{"formula": "Zr6CN5", "sg": "C2/m", "case": "-2% uniaxial strain along [010]", "xc": "r²SCAN", "atomic volume [Å3/atom]": 12.1}
{"formula": "Pb3SnSe4", "sg": "I4/mmm", "xc": "LDA", "atomic volume [Å3/atom]": 27.0}
{"formula": "4H hexagonal silver", "xc": "GGA-PBEsol", "atomic volume [Å3/atom]": 16.7, "experimental value": "volume 18.04 Å³/atom (diffraction)"}
{"formula": "mu-Nb7Ni6", "xc": "r²SCAN", "atomic volume [Å3/atom]": 14.3}
{"formula": "Hf3Rh2AuAl3", "sg": "P-62m, no. 189", "xc": "MS-B86bl", "atomic volume [Å3/atom]": 17.2}
{"formula": "RuCoAg2Al6", "sg": "P3m1, no. 156", "case": "(10-10) biaxial strain, ε = -3.6%", "xc": "GGA-PBEsol", "atomic volume [Å3/atom]": 15.0}
{"formula": "Ba4Mg4AlGa3", "sg": "I4mm, no. 107", "case": "uniaxial strain ε = +0.75% along [110]", "xc": "GGA-PBEsol", "atomic volume [Å3/atom]": 29.7}
{"formula": "CdI2-type nickel dioxide", "case": "uniaxial strain ε = +0.8% along [1-100]", "xc": "optB88-vdW", "remark": "doubtful: it relaxed to a cell whose proportions differ from the given one's by over 8%", "atomic volume [Å3/atom]": 10.0}
{"formula": "Sn2SiSe3S", "sg": "Cm, no. 8", "case": "Cm configuration, 56% heteroatomic pairs", "xc": "HSE", "atomic volume [Å3/atom]": 31.1}
{"formula": "CoPtNi2Si5", "sg": "Imm2", "xc": "PET-OMat-S (machine-learned potential)", "atomic volume [Å3/atom]": 13.6}
{"formula": "Mn2FePdNi2", "sg": "P3m1, no. 156", "xc": "PET-OMat-S (machine-learned potential)", "atomic volume [Å3/atom]": 12.7}
{"formula": "Ba2MnB2O6", "sg": "C2/m, no. 12", "case": "magnetic moments reversed on every other (110) plane", "xc": "MS1", "atomic volume [Å3/atom]": 13.2}
{"formula": "Li4IrAuIn2", "sg": "P-6m2, no. 187", "xc": "r²SCAN", "atomic volume [Å3/atom]": 18.0}
{"formula": "Ba3SrPb2O6", "sg": "P-3m1", "xc": "SevenNet-0 (machine-learned potential)", "atomic volume [Å3/atom]": 21.3}
{"formula": "HfZr2Ni4Ge4", "sg": "Immm, no. 71", "case": "uniaxial strain ε = +1% along [100]", "xc": "GGA-PBEsol", "atomic volume [Å3/atom]": 14.7}
{"formula": "beta-molybdenum ditelluride", "case": "at 1 GPa", "xc": "r2SCAN+D3(BJ)", "atomic volume [Å3/atom]": 24.9, "experimental value": "MoTe2 (P63/mmc) at ambient pressure: volume 24.96 Å³/atom (diffraction)"}
{"formula": "Pt (platinum)", "sg": "R-3m, no. 166", "case": "(0001) biaxial strain, ε = -2%", "xc": "GGA-PBEsol", "atomic volume [Å3/atom]": 14.8, "experimental value": "unstrained Pt (Fm-3m): volume 15.08 Å³/atom (diffraction)"}
{"formula": "MnCr2O8", "sg": "P-3, no. 147", "case": "parallel magnetic moments", "xc": "r2SCAN+rVV10", "atomic volume [Å3/atom]": 12.9}
{"formula": "FeAlGe", "sg": "P4/nmm, no. 129", "xc": "LDA", "atomic volume [Å3/atom]": 13.5}
{"formula": "Ta2WCo5", "sg": "Pmmm, no. 47", "case": "at 4 GPa", "xc": "GGA-PBEsol", "atomic volume [Å3/atom]": 12.2}
{"formula": "GdOCl", "sg": "P4/nmm", "xc": "GAM", "atomic volume [Å3/atom]": 18.5}
{"formula": "W2MoGe6", "sg": "C222, no. 21", "xc": "HSE", "atomic volume [Å3/atom]": 14.9}
{"formula": "Mg3Hg3Se4Te2", "sg": "P3m1", "case": "at 2 GPa", "xc": "r2SCAN0", "atomic volume [Å3/atom]": 28.4}
{"formula": "WIrCo2", "sg": "Cmcm, no. 63", "case": "(010) biaxial strain, ε = -1.6%", "xc": "GGA-PBEsol", "atomic volume [Å3/atom]": 12.0}